Computed values

crystal & symmetry & system & functional & remark & mean atomic volume [Å³/atom] & measured \\
\hline
SSeSn & P1 & - & PET-OMat-S+D3(BJ) (machine-learned potential) & - & 24.3 & - \\
CaCu5-type Co5La & - & - & CHGNet 0.3.0 (machine-learned potential) & - & 14.5 & volume = 14.96 Å³/atom (diffraction) \\
AlBN3Sc & P3m1 & - & PBEsol & - & 10.1 & - \\
gallium aluminum indium oxide Ga2AlInO6 & R3 & ε_biax = -1% in the (0001) plane & PBE & - & 10.3 & - \\
B3GaN2P2 & Amm2 & at 1.5 GPa & PET-OMat-S (machine-learned potential) & - & 10.5 & - \\
cobalt germanide Co3Ge2 & P-6m2 & - & PBEsol & - & 12.5 & - \\
MgAgAs-type AuScSn & - & - & MACE-MPA-0 (machine-learned potential) & - & 23.2 & volume = 22.04 Å³/atom (diffraction) \\
WTi2 & I4/mmm & -1.5% biaxial strain in the (001) plane & PET-OMAD-S (machine-learned potential) & - & 15.9 & - \\
beryllium cadmium zinc selenide BeCd2ZnSe4 & Pmm2 & - & PBEsol & - & 23.6 & - \\
Sr3GeSe & P3m1 & - & MACE-MPA-0 (machine-learned potential) & - & 36.0 & - \\
TaVO5 & I4mm & at 6 GPa & PBE & - & 16.6 & TaVO5 (Pnma) at ambient pressure: volume = 16.19 Å³/atom (diffraction) \\
Co3PdB2 & Fmm2 & - & PET-OMat-S (machine-learned potential) & - & 9.5 & - \\
copper gallium aluminum oxide Cu2GaAlO4 & P-3m1 & - & PBEsol & - & 10.6 & - \\
In3AlO6 & R3 & -1.6% biaxial strain in the (0001) plane & LDA & - & 11.1 & - \\
C2Si3 & Imm2 & at 20 GPa & PBE & - & 10.7 & - \\
calcium silver gallium antimonide CaAgGaSb2 & P3m1 & ε_biax = -0.5% in the (10-10) plane & PBEsol & - & 26.0 & - \\
quartz-type germanium(IV) oxide & - & - & PBEsol & - & 13.6 & volume = 13.53 Å³/atom (diffraction) \\
cesium yttrium bromide Cs3YBr6 & Fm-3m & at 3 GPa & PBEsol & - & 38.8 & - \\
molybdenum antimonide MoSb2 & Pnnm & - & LDA & - & 22.9 & - \\
MnPdPtNi9 & P4mm & - & PBEsol & - & 11.4 & - \\
cesium iron nickel fluoride CsFeNiF5 & Imma & - & PBE+U & - & 16.8 & - \\
AlGaHfMoO8 & Cm & -2.4% biaxial strain in the (010) plane & vdW-DF-C09 & - & 12.0 & - \\
hexagonal close-packed zinc metal & - & - & PBEsol & - & 14.1 & volume = 15.21 Å³/atom (diffraction) \\
BiBr2N2V & Amm2 & - & PBE+D3(BJ) & - & 17.4 & - \\
pyrochlore AgTaO3 & Fd-3m & +1.2% biaxial strain in the (110) plane & MACE-MPA-0 (machine-learned potential) & - & 14.9 & unstrained AgTaO3 (R3c): volume = 12.10 Å³/atom (diffraction) \\
Al2B3N5 & Cm & ε_biax = -1.5% in the (001) plane & PET-OMat-S (machine-learned potential) & - & 8.7 & - \\
calcium strontium titanium oxide CaSrTi2O6 & Pmm2 & ε_biax = -1.5% in the (001) plane & PBE+U & doubtful: it relaxed to a cell whose proportions differ from the given one's by over 8% & 12.0 & - \\
ordered Si0.5Ge0.5 & Pmma & +3.6% axial strain in the [001] direction & PET-MAD-S 1.6 (machine-learned potential) & - & 21.7 & - \\
CdGeN2 & R3m & - & PBE & - & 14.0 & - \\
delta-WN & P-6m2 & +2% biaxial strain in the (0001) plane & WC & - & 10.4 & unstrained WN (P-6m2): volume = 10.23 Å³/atom (diffraction) \\
bismuth telluride BiTe2 & C2/m & - & PBE+D3(BJ) & - & 32.8 & - \\
rock-salt stannous telluride & - & ε_biax = -3% in the (001) plane & SevenNet-0 (machine-learned potential) & - & 31.1 & unstrained SnTe (Fm-3m): volume = 31.11 Å³/atom (diffraction) \\